Computed values

Calculations on a H_O center (4-fold site) in bridgmanite (MgO3Si) (Pnma, orthorhombic) (1 of 24 replaced) with vdW-DF2 yield a calculated widest gap in the density of states around EF of 4.388 eV and a calculated gap between the highest occupied and lowest unoccupied levels of 0.714 eV. Experiment gives undoped MgO3Si (enstatite, Pbca) a band gap of 8.8 eV (300 K, normal-incidence specular reflectance).

With RS-DDH, we obtain for a V_Te^{×} center (site 3 of 6) in magnesium mercury zinc telluride Mg3HgZn2Te6 (P3m1, trigonal) (36-atom simulation cell) a calculated widest gap in the density of states around EF of 1.461 eV and a calculated gap between the highest occupied and lowest unoccupied levels of 1.461 eV.

Calculations on a Sb_Si center in Al2CaO6Si (Cc, monoclinic) (1 of 4 replaced) with DFT (r2SCAN) yield a calculated widest gap in the density of states around EF of 2.384 eV and a calculated gap between the highest occupied and lowest unoccupied levels of 0.973 eV.

With hybrid DFT (HSE06), we obtain for a Ge_As center (site 1 of 3) in Al4As3In2Sb3 (P3m1, trigonal) (1 of 9 replaced) a calculated widest gap in the density of states around EF of 0.988 eV and a calculated gap between the highest occupied and lowest unoccupied levels of 0.000 eV.

Calculations on a Ta_Ti center (site 2 of 3) in sodium titanium oxide Na2Ti6O13 (P-1, triclinic) (1 of 12 replaced) with hybrid DFT (HSE06) yield a calculated widest gap in the density of states around EF of 3.932 eV, a calculated gap between the highest occupied and lowest unoccupied levels of 0.406 eV, a net spin magnetic moment per cell of 1 μB and a maximum atom-resolved spin moment of 0.324 μB. Measurements on undoped Na2Ti6O13 (C2/m) find a band gap of 3.5 eV (powder).

With hybrid DFT (HSE06), we obtain for a Bi_As center in Ag3AsS4 (Pmn2_1, orthorhombic) (with 25% bismuth) a calculated widest gap in the density of states around EF of 1.026 eV and a calculated gap between the highest occupied and lowest unoccupied levels of 1.026 eV.

With DFT (r2SCAN), we obtain for an As_S center in beryllium cadmium sulfide BeCd3S4 (P-43m, cubic) (1 of 16 replaced) a calculated widest gap in the density of states around EF of 1.610 eV and a calculated gap between the highest occupied and lowest unoccupied levels of 0.000 eV.

With hybrid DFT (HSE06), we obtain for In substituting for Mn in Y2MnSe4 (I41/amd) (1 in 4) (remark: doubtful: the moment doesn't fit the electron count, so bands are partly filled on this k-mesh) a calculated widest gap in the density of states around EF of 0.944 eV, a calculated gap between the highest occupied and lowest unoccupied levels of 0.000 eV, a net spin magnetic moment per cell of 14.5 μB and a maximum atom-resolved spin moment of 4.525 μB.

Calculations on a V_P^{×} center (next to 4 In) in AlAs4In7P4 (Cmm2, orthorhombic) (32-atom simulation cell) with hybrid DFT (HSE06) (remark: doubtful: a missing or small moment may come from starting with too little spin, or none) yield a calculated widest gap in the density of states around EF of 0.514 eV, a calculated gap between the highest occupied and lowest unoccupied levels of 0.000 eV, a net spin magnetic moment per cell of 0.000 μB and a maximum atom-resolved spin moment of 0.000 μB.

With hybrid DFT (HSE06), we obtain for intermetallic LiNbOsSn (F-43m, cubic) a calculated widest gap in the density of states around EF of 0.898 eV and a calculated gap between the highest occupied and lowest unoccupied levels of 0.898 eV.

Calculations on the cesium thallium bromide Cs2Tl3Br5 (C2/m, monoclinic) with AM05 yield a calculated widest gap in the density of states around EF of 3.075 eV and a calculated gap between the highest occupied and lowest unoccupied levels of 3.075 eV.

With HISS, we obtain for As substituting for N (site 6 of 7) in Sc3In2Ga2N7 (R3m) (3.57% As) a calculated widest gap in the density of states around EF of 2.402 eV and a calculated gap between the highest occupied and lowest unoccupied levels of 2.402 eV.

With DFT (PBEsol), we obtain for a Hf_Zr center in zirconium fluoride ZrF4 (I4_1/amd, tetragonal) (1 of 8 replaced) a calculated widest gap in the density of states around EF of 5.920 eV and a calculated gap between the highest occupied and lowest unoccupied levels of 5.920 eV.

With hybrid DFT (HSE06), we obtain for an Al_Ge center in Ge2N4Si (I-42d, tetragonal) (with 25% aluminum) a calculated widest gap in the density of states around EF of 3.503 eV, a calculated gap between the highest occupied and lowest unoccupied levels of 0.000 eV, a net spin magnetic moment per cell of 1 μB and a maximum atom-resolved spin moment of 0.135 μB.

With r²SCAN+rVV10, we obtain for a Te_Ta center in trirutile NiO6Ta2 (1 of 8 replaced) (remark: doubtful: the moment doesn't fit the electron count, so bands are partly filled on this k-mesh) a calculated widest gap in the density of states around EF of 1.235 eV and a calculated gap between the highest occupied and lowest unoccupied levels of 0.000 eV.

With DFT (PBEsol), we obtain for a Cl_F center in cubic F6Rb2Ti (1 of 24 replaced) a calculated widest gap in the density of states around EF of 3.862 eV and a calculated gap between the highest occupied and lowest unoccupied levels of 3.862 eV.

Calculations on Al substituting for Ga in GaS2 (P-1) (1 in 12) with HSE06+D3(BJ) yield a calculated widest gap in the density of states around EF of 2.205 eV and a calculated gap between the highest occupied and lowest unoccupied levels of 2.205 eV.

With hybrid DFT (HSE06), we obtain for the cesium lithium barium bromide CsLi2BaBr5 (P4/mmm, tetragonal) a calculated widest gap in the density of states around EF of 5.425 eV and a calculated gap between the highest occupied and lowest unoccupied levels of 5.425 eV.

Calculations on a V_Tl^{×} center (site 1 of 2) in I4STl6 (P4/mnc, tetragonal) (44-atom simulation cell) with hybrid DFT (HSE06) yield a calculated widest gap in the density of states around EF of 2.050 eV and a maximum atom-resolved spin moment of 0.216 μB. When undoped I4STl6 (P4/mnc) is measured, the band gap is 2.1 eV.

Calculations on stannite CdCu2SiTe4 with MVS yield a calculated widest gap in the density of states around EF of 1.247 eV and a calculated gap between the highest occupied and lowest unoccupied levels of 1.247 eV.

Calculations on a P_Se center (site 2 of 3) in magnesium cadmium selenide Mg2CdSe3 (Cc, monoclinic) (1 of 18 replaced) with hybrid DFT (HSE06) yield a calculated widest gap in the density of states around EF of 1.488 eV, a calculated gap between the highest occupied and lowest unoccupied levels of 1.093 eV, a net spin magnetic moment per cell of 1 μB and a maximum atom-resolved spin moment of 0.310 μB.

With DFT-LDA, we obtain for H2MoO3Cl2 (Pmn21) a calculated widest gap in the density of states around EF of 2.200 eV and a calculated gap between the highest occupied and lowest unoccupied levels of 2.200 eV.

Calculations on a V_O^{×} center (next to 6 La) in lanthanum yttrium lutetium oxide La3Y2LuO9 (P3m1, trigonal) (45-atom simulation cell) with DFT (PBEsol) yield a calculated widest gap in the density of states around EF of 2.790 eV and a calculated gap between the highest occupied and lowest unoccupied levels of 0.721 eV.

With hybrid DFT (HSE06), we obtain for a S_In^{×} center (1-fold site) in In2S3Si (P-1, triclinic) (36-atom simulation cell) a calculated widest gap in the density of states around EF of 1.396 eV and a calculated gap between the highest occupied and lowest unoccupied levels of 0.000 eV.

With GW (G₀W₀@PBEsol), we obtain for a V_Se^{×} center in β-InSe (P6_3/mmc, hexagonal) (32-atom simulation cell) a calculated widest gap in the density of states around EF of 0.796 eV and a calculated gap between the highest occupied and lowest unoccupied levels of 0.796 eV. Experiment gives undoped InSe (P63/mmc) a band gap of 1.34 eV (12 K, photoluminescence).

With hybrid DFT (HSE06), we obtain for Cu2Li2O6Te (C2/m, monoclinic) a calculated widest gap in the density of states around EF of 3.882 eV, a calculated gap between the highest occupied and lowest unoccupied levels of 3.882 eV and a maximum atom-resolved spin moment of 0.738 μB.

Calculations on an As_Te center (site 1 of 6) in scandium telluride Sc2Te3 (P-1, triclinic) (1 of 24 replaced) with hybrid DFT (HSE06) (remark: doubtful: the k-mesh, or the interpolation on it, may be too coarse) yield a calculated widest gap in the density of states around EF of 0.711 eV.

Calculations on a neutral In vacancy (site 2 of 2) in In3AlN4 (Amm2) (32-atom cell) with DD-RSH-CAM yield a calculated widest gap in the density of states around EF of 1.010 eV, a calculated gap between the highest occupied and lowest unoccupied levels of 1.010 eV, a net spin magnetic moment per cell of 3 μB and a maximum atom-resolved spin moment of 0.716 μB.

Calculations on In2Al4P5As (P3m1) with r²SCAN0 yield a calculated widest gap in the density of states around EF of 2.963 eV and a calculated gap between the highest occupied and lowest unoccupied levels of 2.963 eV.

Calculations on double perovskite CaO6Sr2W (P2_1/c, monoclinic) with BLYP yield a calculated widest gap in the density of states around EF of 3.201 eV and a calculated gap between the highest occupied and lowest unoccupied levels of 3.201 eV. In the lab, it shows an optical gap of 3.6 eV (at room temperature, from the onset of optical absorption).

With hybrid DFT (HSE06), we obtain for Rb substituting for K in KPbF2Br (C2/c) (1 in 6) a calculated widest gap in the density of states around EF of 5.104 eV and a calculated gap between the highest occupied and lowest unoccupied levels of 5.104 eV.

With hybrid DFT (HSE06), we obtain for Cd5Zn2Se2Te5 (R3m) a calculated widest gap in the density of states around EF of 1.147 eV and a calculated gap between the highest occupied and lowest unoccupied levels of 1.147 eV.